DFT results

1. C3 Hf1 Si2 (Pmm2): HSE03 calculated minimum direct energy gap 1.723 eV
2. Br1 Cl1 Ge1 (C2/m): r²SCAN+rVV10 calculated minimum direct energy gap 2.805 eV
3. K5PS (P4/mmm): DFT-HSE06 calculated minimum direct energy gap 1.255 eV
4. La3 Lu1 O6 (P3m1): DFT-HSE06 calculated minimum direct energy gap 5.471 eV
5. Bi1 Sb1 Sc2 Se4 Te2 (Cm): HSE06+D3(BJ) calculated minimum direct energy gap 1.146 eV, hole eff. mass (directional harmonic avg.) 0.234 m₀
6. scheelite-type LuVO₄: mBEEF calculated minimum direct energy gap 2.885 eV [measured: LuVO4 (I41/amd): band gap = 3.76 eV (optical absorption)]
7. HfSn2S4Se2 (Cm), -2.4% biaxial strain in the (001) plane: rVV10 calculated minimum direct energy gap 0.608 eV
8. Ba1 S3 (Cmcm), on the lattice of BaSe3: DFT-HSE06 calculated minimum direct energy gap 2.190 eV [measured: Ba1 S3 (P-421m): optical gap = 2.6 eV (give or take 0.1, at room temperature, from a Tauc plot of transmittance, on a polycrystalline film)]
9. As4 Be1 Pb1 Sn1 Zn1 (I4̄): DFT-HSE06 calculated minimum direct energy gap 0.484 eV
10. K3 Na2 P2 Rb1 (P3m1): DFT-HSE06 calculated minimum direct energy gap 0.914 eV
11. 4H-SiC (P63mc), -2.4% biaxial strain in the (0001) plane: DFT-HSE06 calculated minimum direct energy gap 4.358 eV [measured: unstrained SiC (3C, F-43m): smallest direct gap = 5.8 eV (X5v-X1c critical point transition, assigned with band calculation, reflectivity)]
12. Ga4PSb3 (Amm2): mTASK calculated minimum direct energy gap 0.221 eV
13. Rb1 Sc1 Te2 (P6₃/mmc), on the lattice of RbYTe2: DD-PBE0 calculated minimum direct energy gap 2.253 eV
14. S1 Se1 Ti1 (Pnma): DFT-HSE06 calculated minimum direct energy gap 0.863 eV
15. In1 O8 Sc3 Sr2 (Cm), +0.75% biaxial strain in the (100) plane: DFT-HSE06 calculated minimum direct energy gap 4.803 eV, ΔE vs. the undeformed cell 1.234 meV per atom, average in-plane stress (tensile positive) 2.047 GPa
16. As4 Ge1 Si1 Zn2 (I4̄): DFT-HSE06 calculated minimum direct energy gap 1.540 eV
17. Al2 Ga2 S7 Sr2 Te1 (Cm), +1.2% uniaxial strain along [100]: DFT-HSE06 calculated minimum direct energy gap 3.793 eV
18. Al2 N5 Sc2 Y1 (R3m), +1.5% biaxial strain in the (0001) plane: DFT-HSE06 calculated minimum direct energy gap 2.343 eV, ΔE vs. the undeformed cell 7.611 meV per atom, average in-plane stress (tensile positive) 7.418 GPa
19. Bi1 P4 S4 Sb3 (P1): M06-SX calculated minimum direct energy gap 2.022 eV
20. Cd1 S1 Se1 Zn1 (R3m), on the lattice of HgZnSSe: GLLB-SC calculated minimum direct energy gap 2.143 eV [measured: Cd0.5Zn0.5S0.5Se0.5 (wurtzite, P63mc): band gap = 2.43 eV (film, 300 K, optical transmission)]
21. ordered Ge₀.₁₂₅Si₀.₈₇₅ (P4̄3m), +2.4% uniaxial strain along [111]: DFT-HSE06 calculated minimum direct energy gap 0.897 eV
22. wurtzite Si₀.₅Ge₀.₅, at 3 GPa: DFT-r2SCAN calculated minimum direct energy gap 0.884 eV
23. HSF (P212121): SCAN+rVV10 (remark: doubtful: it relaxed to a cell whose proportions differ from the given one's by over 8%) calculated minimum direct energy gap 2.671 eV
24. Al5 As2 P2 Sb1 (R3m): GW (G₀W₀@HSE06) calculated minimum direct energy gap 1.895 eV